DFT results

formula; space group; system; lab value; functional; result
hexagonal Ga5 S21 Y9; P6_3; (0001) facet; -; DFT (r2SCAN); surface energy 0.67 J/m²
trigonal Mn3 Se6 Si2; P-31c; (0001) facet; -; the study of adsorption in HSE06+D4 (starting from r2SCAN+rVV10's structures); adsorption energy of CO by HSE06+D4 -0.70 eV
triclinic O10 Sn4 Ti1; P-1; -; -; hybrid DFT (HSE06); formation energy -1.97 eV per atom
monoclinic K2 O17 Ti8; C2/m; (010) facet; -; r2SCAN+U; surface energy 0.81 J/m²
tetragonal Ag16 Be7 Ge8 S32 V1; I-4; -; -; r2SCANh; calculated band gap 0.78 eV
Sc2O2(SeO3); P21/c; -; -; DFT (r2SCAN); "shear modulus 53 GPa; Young's modulus 133 GPa"
orthorhombic Y2 Zn3; Immm; (011) facet; -; DFT (r2SCAN); surface energy 1.08 J/m²
monoclinic BaI2·2H2O; C2/c; -; -; hybrid DFT (HSE06); calculated band gap 4.78 eV
bcc V; -; -; mean surface energy 2.5 J/m² (bcc); DFT (r2SCAN); "mean surface energy of the equilibrium shape 2.697 J/m²; flatness of the equilibrium shape 1; elongation of the equilibrium shape 1; sphericity of the equilibrium shape 0.97; formation energy of a 5 nm particle 0.275 eV per atom"
tetragonal B4 Ir4 La1; P4_2/n; -; volume 12.99 Å³/atom (diffraction); DFT (r2SCAN); volume 13.1 Å³ per atom
In3AlP4; I-42m; -; -; r2SCAN+rVV10; "shear modulus 38 GPa; Young's modulus 97 GPa"
monoclinic Ni1 Os1 Sb6; C2/m; -; -; r2SCAN+rVV10; formation energy -0.12 eV per atom